DFT results

With DFT-PBEsol, we obtain for AlPS2Se2 [P1] an average volume per atom of 23.8 A^3/atom.
Calculations on antifluorite magnesium methanide (-0.75% biaxial strain in the (001) plane) with hybrid DFT (HSE06) yield an average volume per atom of 13.0 A^3/atom.
With DFT (r2SCAN), we obtain for Pb3SnHgS5 [R3m] an average volume per atom of 25.0 A^3/atom.
Calculations on VMoCr₂N₄ [No. 187] with vdW-DF2 yield an average volume per atom of 9.4 A^3/atom.
In the lab, C4H10N12O8 (C2/c) at ambient pressure shows a volume of 10.27 Å³/atom (296 K, diffraction). Calculations on C₄H₁₀N₁₂O₈ [No. 15] (at 3 GPa) with PET-OMat-S+D3(BJ) (machine-learned potential) (remark: doubtful: it relaxed to a cell whose proportions differ from the given one's by over 8%) yield an average volume per atom of 8.8 A^3/atom.
With DFT-PBEsol, we obtain for Mn₂BaNP [No. 63] (at 10 GPa) (remark: not the ground state) an average volume per atom of 13.6 A^3/atom.
With SevenNet-0 (machine-learned potential), we obtain for InNb₆Ti [No. 38] (at 1.5 GPa) an average volume per atom of 18.5 A^3/atom.
Calculations on C6F8O4 [P-1] (at 3 GPa) with rVV10 yield an average volume per atom of 10.3 A^3/atom.
With BEEF-vdW, we obtain for NiSeTe [No. 198] an average volume per atom of 20.3 A^3/atom.
In experiments on Bi3Se4 (R-3m), the volume is 29.67 Å³/atom (diffraction). Calculations on Bi₃Se₄ [No. 166] with r2SCAN+D3(BJ) yield an average volume per atom of 29.1 A^3/atom.
Calculations on Al₃BN₃P [No. 8] with PET-OMat-S (machine-learned potential) yield an average volume per atom of 11.4 A^3/atom.
With vdW-DF-cx, we obtain for Ir4HgGa3 [P4/mmm] an average volume per atom of 14.7 A^3/atom.
Calculations on Pb₂IrCa [No. 63] (-1% biaxial strain in the (001) plane) with PET-OMAD-S (machine-learned potential) yield an average volume per atom of 23.6 A^3/atom.
When unstrained SiS2 (I-42d) is measured, the volume is 21.34 Å³/atom (diffraction). Calculations on HP1-SiS2 [P21/c] (-2.4% uniaxial strain along [001]) with vdW-DF-C09 yield an average volume per atom of 21.9 A^3/atom.
Calculations on NbSn2S5Se [P3m1] with r2SCAN+rVV10 yield an average volume per atom of 22.3 A^3/atom.
Calculations on Zr₂Sr₂N₅ [No. 123] with DFT (r2SCAN) yield an average volume per atom of 16.4 A^3/atom.
Measurements on AgGaTe2 (I-42d) find a volume of 29.51 Å³/atom (diffraction). Calculations on chalcopyrite silver gallium ditelluride with DFT-PBEsol yield an average volume per atom of 29.8 A^3/atom.
Calculations on IrCoRhV [No. 47] (-0.8% biaxial strain in the (001) plane) with DFT (r2SCAN) yield an average volume per atom of 12.6 A^3/atom.
Calculations on AuPd₂Te₆ [No. 162] with PET-OMAD-S (machine-learned potential) yield an average volume per atom of 24.3 A^3/atom.
Calculations on C2H6Cl5SeTa [Cmc21] (at 1 GPa) with HSE06+D3 yield an average volume per atom of 16.5 A^3/atom.
With DFT-PBEsol, we obtain for SnInMgSb [No. 99] (-0.75% uniaxial strain along [001]) an average volume per atom of 24.7 A^3/atom.
Calculations on InK₄BrCl₄ [No. 8] (-1.2% biaxial strain in the (001) plane) with DFT (r2SCAN) yield an average volume per atom of 31.9 A^3/atom.
With DFT-PBEsol, we obtain for Tl₂SrAs₂ [No. 166] an average volume per atom of 29.5 A^3/atom.
With MACE-MPA-0 (machine-learned potential), we obtain for PbY₆Ge₃Si₄ [No. 1] an average volume per atom of 22.5 A^3/atom.
Calculations on GaIn₄Sb₂As₃ [No. 8] with DFT-PBEsol yield an average volume per atom of 29.5 A^3/atom.
With PET-OMat-S (machine-learned potential), we obtain for MoPt4Ni3 [I4/mmm] (at 3 GPa) an average volume per atom of 13.7 A^3/atom.
With hybrid DFT (HSE06), we obtain for HgCd₅S₃TeSe₂ [No. 8] (-1.6% biaxial strain in the (001) plane) an average volume per atom of 27.9 A^3/atom.
Calculations on Ti4BC [Imma] (at 4 GPa) with DFT (r2SCAN) yield an average volume per atom of 13.6 A^3/atom.
With BLYP, we obtain for GaFeTi [No. 107] an average volume per atom of 14.5 A^3/atom.
Calculations on WCdZnCaO₆ [No. 146] with DFT (r2SCAN) yield an average volume per atom of 12.6 A^3/atom.
Calculations on In4Sn4BiSb3 [Pm] with DFT (r2SCAN) yield an average volume per atom of 29.8 A^3/atom.
Calculations on cadmium tin diphosphide (CdSnP₂) [No. 38] with DFT (r2SCAN) yield an average volume per atom of 25.8 A^3/atom.